DFT results

DFT (PBE) gives tetragonal As1 In4 P3 (space group P-4m2, no. 115) a lowest zone-center optical phonon frequency (negative if imaginary) of 51.61 cm^-1.

Experimentally, V2O5 (Pmmn) has a = 3.545, b = 11.498, c = 4.345 Å (diffraction, on the paper's own axes). Experimentally, V2O5 (Pmmn) at ambient pressure has a density of 3.32 g/cm³ (293 K). PBE+D3(BJ) predicts that shcherbinaite (V2O5) (P = 1 GPa) has a unit-cell parameter a of 3.546 Å, a length of lattice vector b of 11.65 Å, a density of 3.430 g/cm³, a ⟨dNN⟩ of 1.701 Å, a min. O–1NN distance of 1.595 Å and a longest center-to-vertex distance in the O coordination polyhedron of 2.051 Å.

DFT (PBE) predicts that SiGe (space group P63/mmc) has a theoretical Eg^dir of 0.708 eV.

DFT (LDA) predicts that tetragonal Bi1 Cs1 Mg1 (space group P4/nmm, no. 129) has a Debye temperature from elastic constants of 145.2 K.

GW (G0W0@PBE) gives trigonal Ge1 Te3 Zn2 (space group P3m1, no. 156) a theoretical band gap Eg of 1.33 eV.

PET-OMat-S (machine-learned potential) predicts that cubic Ce3 Sn1 (space group Pm-3m, no. 221) has a lowest zone-center optical phonon frequency (negative if imaginary) of 80.91 cm^-1.

Measurements on SiO2 (amorphous) find a formation enthalpy of -903.49 kJ/mol (298.15 K). DFT (LDA) predicts that orthorhombic tridymite (SiO2) (space group C2221, no. 20) has a formation energy from the elements of -3.14 eV/atom.

DFT (r2SCAN) gives trigonal Hf1 N3 Ti1 V1 (space group P-3m1, no. 164) (keeping the HfTiNbN3 lattice) a ⟨dNN⟩ of 2.182 Å and a mean bond length between the V site and its 6 nearest neighbours of 2.154 Å.

GFN1-xTB (tight binding) gives orthorhombic As6 Ga5 In1 (space group Pmm2, no. 25) (strained +4.5% in shear between [001] and [100]) an energy difference ΔE with respect to the unstrained lattice of 5.115 meV per atom and a shear component of the stress tensor of 1.548 GPa.

rev-vdW-DF2 gives orthorhombic Ba1 Te6 Zr1 (space group Amm2, no. 38) ((001) in-plane biaxial strain of +1.5%) a theoretical band gap Eg of 0.00 eV.

DFT (PBE) predicts that tetragonal C3 Nb1 Ta1 Ti1 (space group I4mm, no. 107) has a density of states within about 0.2 eV of the Fermi energy of 0.336 states/eV per atom.

PET-OMat-S (machine-learned potential) gives orthorhombic Ru1 Si2 Zr1 (space group Pmn21, no. 31) a compression modulus of 170 GPa.

SevenNet-l3i5 (machine-learned potential) predicts that orthorhombic O6 Pb2 Sn1 Zr1 (space group Amm2, no. 38) has a lowest zone-center optical phonon frequency (negative if imaginary) of -64.68 cm^-1.

WC gives rhombohedral C1 Cr1 N1 Ti1 (space group R3m, no. 160) ((0001) in-plane biaxial strain of +2%) (remark: not the ground state) a net magnetization of 0.46 μ_B/atom.

LAK gives Li2TaNbO6 (space group C2) (+1% biaxial strain in the (100) plane) a CBM effective mass of 1.95 m_e.

revPBE gives orthorhombic In1 Sb1 (space group Immm, no. 71) a density of states within about 0.2 eV of the Fermi energy of 0.394 states/eV per atom and a mean Fermi speed of 12.37 10⁵ m/s.

optB88-vdW gives RuBiO3 (space group R-3) a net magnetization of 0.20 μ_B/atom.

DFT (PBEsol) predicts that rhombohedral Fe1 O6 Ru1 Ti2 (space group R3, no. 146) (P = 3 GPa) has a (V − V0)/V0 of -1.159 %.

SevenNet-0 (machine-learned potential) predicts that orthorhombic Cd2 O8 S1 Se1 (space group Amm2, no. 38) has a formation energy from the elements of -1.15 eV/atom.

DFT (PBEsol) gives cubic As4 Si3 (space group I-43d, no. 220) a density of 4.450 g/cm³, a ⟨dNN⟩ of 2.394 Å, a unit-cell parameter a of 8.306 Å and a mean bond length between the As site and its 3 nearest neighbours of 2.394 Å.

SCAN predicts that monoclinic Pb4 S2 Te3 Zn1 (space group Cm, no. 8) has a mh* (harmonic average over directions) of 0.826 m_e.

r²SCAN+rVV10 predicts that hexagonal Al1 Ga1 In2 O6 (space group P-6m2, no. 187) (-1.5% strain applied along the [11-20] axis) has a theoretical Eg^dir of 3.041 eV.

DFT (PBE) gives orthorhombic Hf1 Si2 Ta1 (space group Pmm2, no. 25) (P = 2.5 GPa) a density of states within about 0.4 eV of the Fermi energy of 0.466 states/eV per atom.

As measured, TaC (Fm-3m) has a volume of 11.04 Å³/atom (diffraction). DFT (r2SCAN) predicts that rock-salt TaC (space group Fm-3m) has a volume per atom of 11.1 A^3/atom.